{"compound": "MgGaAlSe2Te2", "space_group": "P1, No. 1", "system": "Sb-for-Se substitution (Sb_Se) (site 1 of 2), 1-in-10 replacement", "method": "HSE06", "substitution energy [eV]": 2.28}
{"compound": "LiYbCu2P2", "space_group": "P-3m1, No. 164", "system": "neutral antisite P on the Cu sublattice (P_Cu), supercell size: 24 atoms, reference: pure elements", "method": "BEEF-vdW", "remark": "doubtful: it includes the strain energy of another functional's geometry", "formation energy [eV]": 2.27}
{"compound": "Au2AgIn2", "space_group": "Pmmn, No. 59", "system": "(100) surface, 9.2 Å thick film", "method": "OFR2", "remark": "doubtful: it includes the strain energy of another functional's geometry", "γ_surf [J/m2]": 0.76}
{"compound": "full-Heusler HfNi2Sn", "system": "Ta-for-Hf substitution (Ta_Hf), 1-in-8 replacement", "method": "r²SCAN", "remark": "doubtful", "substitution energy [eV]": 1.09}
{"compound": "Ca3SnPb2Hg3O6Cl6", "space_group": "Cm, No. 8", "method": "HSE12s", "computed band gap [eV]": 3.28}
{"compound": "Hf2Nb2TaTi3C8", "space_group": "P1, No. 1", "method": "GGA-PBEsol", "E_f [eV per atom]": -0.86}
{"compound": "RbCdInCl6", "space_group": "P312, No. 149", "method": "PET-OMAD-S+D3(BJ) (machine-learned potential)", "elastic constant C44 [GPa]": 9.16, "Voigt-Reuss-Hill Poisson ratio ν_VRH": 0.339, "speed of sound (longitudinal, polycrystalline) [km/s]": 2.860, "polycrystalline transverse sound velocity [km/s]": 1.410, "θD from elastic constants [K]": 153.3}
{"compound": "Pb2SnSTe2", "space_group": "P3m1, No. 156", "system": "(11-20) surface, 11.0 Å thick film", "method": "LDA", "valence band maximum below the vacuum level [eV]": 4.87}
{"compound": "TaCuZn2", "space_group": "P4mm", "system": "(110) surface, 4.0 Å film", "method": "PET-OMat-S (machine-learned potential)", "γ_surf [J/m2]": 1.45}
{"compound": "Ti8Sn", "space_group": "I4/mmm", "method": "r2SCAN+SOC", "DOS within ~0.4 eV of EF [states/eV per atom]": 1.193}
{"compound": "Cu2CdSnS3Se", "space_group": "Cm, No. 8", "system": "Al-for-Sn substitution (Al_Sn), 1-in-4 replacement", "method": "GGA-PBEsol", "substitution energy [eV]": -1.39}
{"compound": "RbBS2", "system": "(11-20) film, about 8 Å thick, with Cs for the outermost Rb", "method": "HSE06", "valence band maximum below the vacuum level [eV]": 4.50}
{"compound": "In7GaP4As4", "space_group": "Pmm2, No. 25", "method": "PBE0", "computed widest DOS gap near the Fermi level EF [eV]": 1.646, "computed energy gap between occupied and unoccupied states [eV]": 1.646}
{"compound": "RbScTe2", "space_group": "P6_3/mmc, No. 194", "system": "(11-20) surface, 8.5 Å thick film", "method": "HSE06", "average nearest-neighbor distance [angstrom]": 3.015, "slab thickness between the outermost nuclei [angstrom]": 7.289, "closest atom–atom distance [angstrom]": 2.777}
{"compound": "Bi2Ti4O11", "space_group": "P-1", "system": "P substituting for O (site 5 of 6), 1 in 22", "method": "GGA-PBEsol", "substitution energy [eV]": 6.70}
{"compound": "ordered SnS0.2Te0.8", "space_group": "C2/m, No. 12", "system": "neutral Sn vacancy defect (Vac_Sn) (site 3 of 3), supercell size: 30 atoms, reference: pure elements", "method": "r2SCAN+rVV10", "remark": "doubtful: the cells may differ in a second way, such as a distortion that only some of them made, so their differences needn't come from the stated change", "formation energy [eV]": 0.45}
{"compound": "BaRhIrSn2", "space_group": "P4/nmm", "system": "neutral Sn-on-Rh antisite, 30-atom cell, from the pure elements", "method": "HSE06", "remark": "doubtful: it includes the strain energy of another functional's geometry", "formation energy [eV]": 1.38}
{"compound": "SrPt3Si2", "space_group": "P6_3/mmc, No. 194", "system": "Au-for-Pt substitution (Au_Pt) (7-fold site), 1-in-18 replacement", "method": "HSE06", "substitution energy [eV]": 1.36}
{"compound": "Zn5Se3Te2", "space_group": "R3m", "system": "neutral Se-on-Te antisite (site 1 of 2), 40-atom cell, from the pure elements", "method": "HSE06", "remark": "doubtful: it includes the strain energy of another functional's geometry", "formation energy [eV]": -0.64}
{"compound": "BaMgAsH", "space_group": "P4/nmm, No. 129", "system": "neutral H self-interstitial (H_i), 32-atom simulation cell", "method": "revPBE0", "remark": "doubtful", "computed widest DOS gap near the Fermi level EF [eV]": 1.520}
{"compound": "GaBiV2O8", "space_group": "P-1", "method": "HSE06", "computed band gap [eV]": 3.08}
{"compound": "Na6CdGe2", "space_group": "C2/m, No. 12", "system": "Al-for-Cd substitution (Al_Cd), 1-in-4 replacement", "method": "r2SCAN+SOC", "remark": "doubtful: it includes the strain energy of another functional's geometry", "substitution energy [eV]": 0.40}
{"compound": "CdSn2S3", "space_group": "Imm2, No. 44", "system": "neutral Cd vacancy defect (Vac_Cd), supercell size: 30 atoms, reference: pure elements", "method": "rVV10", "formation energy [eV]": 1.46}
{"compound": "Zn4Ga6AlIn5", "space_group": "C2/m", "method": "HSE06", "remark": "doubtful: it includes the strain energy of another functional's geometry", "excess enthalpy over a mechanical mixture of Immm Zn2Ga3Al3 and Immm Zn2Ga3In3 [meV atom⁻¹]": 19.91}
{"compound": "HfTiAu8Zn6", "space_group": "Cmmm, No. 65", "method": "SCAN", "remark": "doubtful: it includes the strain energy of another functional's geometry", "E_f [eV per atom]": -0.36}
{"compound": "Ti2Rh", "space_group": "I4/mmm, No. 139", "system": "Sn-for-Ti substitution (Sn_Ti), 1-in-18 replacement", "method": "GGA-PBEsol", "DOS within ~0.4 eV of EF [states/eV per atom]": 0.687}
{"compound": "Fe2AlGe", "space_group": "Pm-3m, No. 221", "system": "neutral antisite Al on the Fe sublattice (Al_Fe), supercell size: 32 atoms, reference: pure elements", "method": "GGA-PBEsol", "formation energy [eV]": 1.23}
{"compound": "NaBS2", "space_group": "R-3c, No. 167", "system": "Se-for-S substitution (Se_S) (2-fold site), 1-in-24 replacement", "method": "LDA", "remark": "doubtful: it includes the strain energy of another functional's geometry", "substitution energy [eV]": 0.97}
{"compound": "Ba2CuAsO", "space_group": "P2_1/m, No. 11", "method": "GGA-PBEsol", "bulk elastic modulus [GPa]": 55}
{"compound": "AuGaSe2", "space_group": "P4_2/m, No. 84", "system": "As-for-Se substitution (As_Se), 1-in-16 replacement", "method": "AM05", "cell spin magnetic moment [μ_B]": 1, "largest single-site spin moment (m_max) [μ_B]": 0.564}
{"compound": "MgSc2Pd3", "space_group": "P4/mmm, No. 123", "method": "WC", "DOS within ~0.4 eV of EF [states/eV per atom]": 0.531}
{"compound": "Ga2Te5", "space_group": "I4/m, No. 87", "system": "Sn-for-Te substitution (Sn_Te) (4-fold site), 1-in-20 replacement", "method": "WC", "computed widest DOS gap near the Fermi level EF [eV]": 0.795, "computed energy gap between occupied and unoccupied states [eV]": 0.795, "expt.": "Ga2Te5 (I4/m): smallest direct gap = 1.36 eV (film, optical absorption corrected for scattering)"}